Task: estimate the rev-vdW-DF2 result for Cr substituting for W in WMo2 (space group P-3m1) (16.7% Cr).
Answer: density of states within about 0.4 eV of the Fermi level 0.611 states/eV per atom

Q: What does r2SCAN meta-GGA give for a neutral oxygen vacancy (4-fold site) in SnSiO4 (space group Cmmm) (24-atom cell, from the pure elements) (remark: doubtful: a label or description may not fit the structure that was computed)?
A: The defect formation energy is 4.02 eV.

Task: estimate the PET-OMat-S (machine-learned potential) result for PtNiGe2 (space group Pmn21).
Answer: energy of formation -0.36 eV per atom

Task: estimate the DFT (PBEsol) result for ZrFePdSi2 (space group I-4m2).
Answer: density of states within about 0.2 eV of the Fermi level 0.575 states/eV per atom

Q: What does DFT-LDA give for HfSiO4 (space group I41/amd)?
A: The lattice constant a is 6.513 Å, the lattice constant c is 5.928 Å, the density is 7.146 g/cm³, the mean distance to the nearest neighbour is 1.701 Å and the mean distance from Si to its 4 nearest neighbours is 1.623 Å.
Experimentally, it has a = 6.581 Å (zircon type (hafnon), synthetic) and a density of 7 g/cm³ (hafnon, zircon type).

Q: What does DFT-LDA give for Ga3Al2As4P (space group Cm)?
A: The volume is 21.7 Å³ per atom.

Q: What does DFT (PBEsol) give for LiNbO3-type ZnSnO3 (space group R3c)?
A: The density is 6.811 g/cm³, the mean distance to the nearest neighbour is 2.009 Å, the lattice constant a is 5.287 Å, the lattice constant c is 14.03 Å and the mean distance from Sn to its 3 nearest neighbours is 2.052 Å.
In experiments on ZnSnO3 (R3c), a = 5.262, c = 14.003 Å (powder).

Task: estimate the DFT (PBE) result for Ti2CO6 (space group C222) (remark: doubtful).
Answer: hole mass (harmonic mean over directions) 2.084 m_e

Task: estimate the DFT (PBE) result for the (10-10) surface of wurtzite SiGe (space group P63mc) (6.8 Å film, hydrogen-capped).
Answer: ionization potential 4.56 eV

Q: What does DFT-LDA give for a neutral copper vacancy in CuGeAs (space group F-43m) (24-atom cell)?
A: The mean outward shift of the defect site's first shell of neighbours is -0.120 Å and the largest shift of a host atom is 0.201 Å.

Task: estimate the DFT (PBE) result for CoRhAl6 (space group P-6m2).
Answer: lattice constant a 4.222 Å and lattice constant c 7.683 Å

Task: estimate the PET-OMat-S (machine-learned potential) result for the (0 1 0) surface plane of orthorhombic iron tetraboride (7.9 Å film).
Answer: surface energy 3.81 J/m²

Task: estimate the DFT (PBEsol) result for the (10-10) surface of wurtzite AlAs (space group P63mc) (10.4 Å film).
Answer: ionization potential 5.38 eV
Experimentally, AlAs (F-43m) has an ionisation energy of 6 eV.

Task: estimate the r2SCAN meta-GGA result for the (1 0 0) surface plane of SnSi2Ge3 (space group Pmn21) (8.1 Å film, hydrogen-capped).
Answer: surface energy relative to the bulk and H2 molecules 0.232 J/m²

Task: estimate the HSE06@PBE result for the (1 1 0) surface plane of rock salt lead telluride (9.3 Å film).
Answer: ionization potential 5.09 eV
Experiment gives PbTe (Fm-3m) an ionisation energy of 5 eV (sum of gap and electron affinity).

Task: estimate the DFT (PBEsol) result for a neutral tin vacancy in SnSi7 (space group Pmm2) (32-atom cell, Si-rich) (remark: doubtful: it includes the strain energy of another functional's geometry).
Answer: defect formation energy 3.28 eV